orthorhombic RuZrPb₂O₆ (#25) by r²SCAN → net magnetization 0.2 μB/atom
trigonal AlAgTe₂ (#156) by SevenNet-0 (machine-learned potential) → ΔEf -0.3 eV/atom
monoclinic ordered Zr₀.₂₅Ti₀.₇₅O₂ (#3), +1.6% uniaxial strain along [001], other dimensions held by GGA-PBE → computed direct band gap 2.659 eV
Ba2BiTaO6 (Pmm2) by AM05 → computed energy gap 1.9 eV [observed: Ba2BiTaO6 (R-3): band gap 3.2 eV (film, 40 nm, optical absorption)]
tetragonal ordered GeSe₀.₂₅Te₀.₇₅ (#123) by r²SCAN (remark: doubtful: the gap is so narrow that the bands may be crossed or inverted) → computed direct band gap 0.086 eV
tetragonal ScNaO₂ (#141), at 6 GPa by GGA-PBEsol (remark: without LO-TO splitting) → ω_max(Γ) 510 1/cm
thortveitite-type V₂Zn₂O₇ by GGA-PBE → mh* (harmonic average over directions) 1.887 mₑ
Ag2SiF6 (Fm-3m) by HSE06@PBE → computed direct band gap 4.794 eV
BaWSb2 (I4/mmm) by r²SCAN (remark: doubtful: it includes the strain energy of another functional's geometry) → ΔEf -0.3 eV/atom
OII-HfO₂ by GGA-PBE → cell parameter a 5.553 Å, b 3.331 Å, c lattice constant 6.504 Å, mass per unit volume 11.62 g/cc, average nearest-neighbor distance 2.145 Å, distance from hafnium to the closest atom in its first coordination shell 2.141 Å [observed: HfO2 (phase not stated): density 10.2 g/cm³]
monoclinic ordered Cd₀.₂₅Zn₀.₇₅S₀.₂₅Te₀.₇₅ (#6), +2% biaxial strain in the (001) plane, other dimensions held by GGA-PBE (remark: doubtful) → strain energy 6.201 meV atom⁻¹
orthorhombic Sn₂NiCu₄Ag (#38) by GGA-PBE (remark: doubtful: it includes the strain energy of another functional's geometry) → ΔEf 0.0 eV/atom
orthorhombic MnCoAgO₄ (#62) by PBE+U → net magnetization 0.1 μB/atom
cubic Ni₂CdO₄ (#227), -1.5% biaxial strain in the (110) plane by GGA-PBEsol → computed energy gap 0.0 eV
Al2NAs (P3m1) by GGA-PBE → computed energy gap 0.0 eV
PdCu3 (Pmmm), on the lattice of PdNi3 by GGA-PBEsol → DOS within ~0.2 eV of EF 0.323 states/eV per atom, average Fermi velocity 7.723 10⁵ m/s
PdPtCu6 (Fm-3m) by RPBE → computed energy gap 0.0 eV
orthorhombic GeSi₅ (#51), -2.4% uniaxial strain along [010] by r²SCAN → longest Si–X distance (X = first-shell neighbor) 2.396 Å, mean lateral strain ε_lat 0.470 %
orthorhombic Ti₃PbBa₂O₉ (#35) by GGA-PBEsol → ΔEf -2.9 eV/atom
rhombohedral Sc₂Se₃ (#166) by PET-OMat-S+D3(BJ) (machine-learned potential) → bulk modulus B0 39 GPa
Li2Cu2TeO6 (C2/m) by GGA-PBEsol → ΔEf -1.2 eV/atom
rhombohedral GaScO₃ (#155), on the lattice of ScAlO3 by SevenNet-l3i5 (machine-learned potential) (remark: without LO-TO splitting) → ω_max(Γ) 688 1/cm
K2NiF4-type ZrBa₂O₄ by HSE → computed direct band gap 4.770 eV
orthorhombic MnCrTe₂ (#58) by DFT-LDA → DOS within ~0.2 eV of EF 0.819 states/eV per atom, max. atomic spin moment ms 2.880 Bohr magnetons
trigonal ZrVS₂Se₂ (#156) by GGA-PBE → net magnetization 0.2 μB/atom
trigonal PbSnSSe (#156) by SevenNet-l3i5 (machine-learned potential) → ΔEf -0.4 eV/atom
tetragonal MnKRb₂F₆ (#139) by PBE+U → net magnetization 0.4 μB/atom
SrPbCl4 (R-3m), +1.5% uniaxial strain along [11-20] by DFT-LDA → volume per atom 27 A^3/atom
rhombohedral Hf₂BiNaO₆ (#146), at 4 GPa by GGA-PBE (remark: doubtful) → mh* (harmonic average over directions) 2.196 mₑ
tetragonal SnZrSe₄ (#82), +4.5% biaxial strain in the (110) plane by GGA-PBEsol → volume per atom 32 A^3/atom
trigonal Cd₆Se₅Te (#156) by GGA-PBEsol → cell parameter a 4.348 Å, c lattice constant 21.33 Å, mass per unit volume 5.693 g/cc, average nearest-neighbor distance 2.648 Å
tetragonal Zn₃S₂Se (#119), -1.5% biaxial strain in the (001) plane by r²SCAN → volume per atom 20 A^3/atom